First-principles data

formula & space group & experiment & functional & remark & result \\
\hline
chalcopyrite zinc germanium phosphide & - & - & BLYP & - & C33 106 GPa; C44 58.2 GPa; C66 56.9 GPa \\
barium gadolinium niobate (Ba2GdNbO6) & I4/m, no. 87 & - & DFT (LDA) & of the electrons alone, at long wavelengths & optical refractive index 2.25; birefringence magnitude 0.0278 \\
sodium beta-alumina (NaAl11O17) & - & volume 10.53 Å³/atom (diffraction) & r²SCAN+D4 & - & volume per atom 10.5 Å³/atom \\
alpha-As2Te3 & C2/m & - & r²SCAN+D4 & - & G (polycrystalline average) 17.0 GPa; isotropic Young's modulus 41.1 GPa; isotropic transverse contraction ratio 0.211; C11 35.5 GPa; C12 7.0 GPa; C13 6.8 GPa \\
GdPt & Pnma, no. 62 & - & DFT (r2SCAN) & - & atomisation energy per atom 6.12 eV/atom \\
BaLa2ZnO5 & I4/mcm, no. 140 & volume 15.38 Å³/atom (diffraction) & DFT (PBEsol) & - & volume per atom 14.9 Å³/atom \\
schafarzikite (FeSb2O4) & - & volume 15.60 Å³/atom (diffraction) & PBE0 & - & volume per atom 16.0 Å³/atom \\
CoF2 & P42/mnm & volume 11.69 Å³/atom (diffraction) & PBE0 & - & volume per atom 11.8 Å³/atom \\
Li2WO3(TeO3) & P21/c & - & MS2 & - & formation energy -1.92 eV/atom \\
rock-salt yttrium antimonide & Fm-3m, no. 225 & - & DFT (PBEsol) & - & G (polycrystalline average) 37.8 GPa; isotropic Young's modulus 95.2 GPa; isotropic transverse contraction ratio 0.259; C11 164 GPa; C12 17.0 GPa; C13 17.0 GPa \\
beta-Ga2O3 & C2/m & volume 10.44 Å³/atom (273 K, diffraction) & DFT (PBE) & - & volume per atom 11.0 Å³/atom \\
Ti5Ge3 & P63/mcm, no. 193 & formation enthalpy -558.4 kJ/mol (powder, 298 K, Knudsen effusion mass spectrometry) & PET-OMATPES (a learned potential that was trained on r²SCAN), at its own relaxed structure and not DFT's & - & formation energy -0.75 eV/atom \\